Computed values

Crystal, Space group, System, Functional, Remark, Electron affinity [eV], lab value
beta-NaFeO2-type ZnGeN2(100) slab, -, film thickness 8.1 Å, HSE06@PBE, -, 4.0, -
CdO, F-43m, "(110) surface, 10.9 Å film", HSE06, -, 5.1, -
3R-MoSe2, R3m, "sheet, 2 layers", LDA, doubtful, 4.2, -
YN, -, "thin (001)-oriented layer, thickness ~15 Å, La replacing the outermost Y atoms", PBEsol, -, 2.0, -
Hf3ZrSe8, -, sheet, r2SCAN, -, 5.0, -
MoSeTe, #164, "2D sheet, number of layers: 1", revTPSS, doubtful, 4.2, -
ordered Mg0.5Zn0.5O(11-20) slab, #166, film thickness 6.1 Å, PBE+D3(BJ), -, 3.8, -
NaLaO2, -, "(110) film, about 8 Å thick", PBEsol, -, 1.6, -
Ge2N2O(010) slab, #36, film thickness 8.7 Å, PBE, -, 4.9, -
AgGaO2, P3m1, "(11-20) surface, 9.4 Å film", PBEsol, -, 5.7, -
TiSiO4(010) slab, #65, film thickness 9.4 Å, PBE, -, 6.7, -
BeSiP2(11-20) slab, #160, film thickness 10.8 Å, WC, -, 5.1, -
ordered Cd0.5Hg0.5S0.5Te0.5(11-20) slab, #156, film thickness 4.4 Å, LDA, -, 3.8, -
ordered Ga0.8Al0.2Sb(100) slab, #44, film thickness 8.7 Å, PBEsol+D3, -, 4.0, -
α-Ga2O3(0001) slab, -, film thickness 6.7 Å, PBE, -, 4.1, Ga2O3 (β): electron affinity = 4 eV (bulk)
Bi3Sb2AsSe3Te6, -, sheet, LDA, doubtful, 4.9, -
ordered In0.5Ga0.5Se, #164, "2D sheet, number of layers: 1", PBE+D3(BJ), doubtful, 4.4, -
HP3-SiS2(110) slab, -, film thickness 9.5 Å, HSE06, -, 4.0, -
InBAsBi(11-20) slab, #160, film thickness 4.1 Å, r2SCAN, -, 4.0, -
GaBP2(11-20) slab, #156, film thickness 5.2 Å, PBEsol, -, 5.3, -
Sc2O3(11-20) slab, #148, film thickness 10.7 Å, PBEsol, -, 2.8, -
monoclinic ZrO2(001) slab, #14, film thickness 5.2 Å, r2SCAN, -, 3.0, ZrO2 (phase not stated): electron affinity = 2.5 eV
rhombohedral Bi2Se3, -, "2D sheet, 3-layer", PBE+D3(BJ), -, 5.1, -
InSe, #160, "2D sheet, 2-layer", HSE06@PBE, -, 4.3, "InSe (layered, R3m): electron affinity = 4.45 eV (few layers)"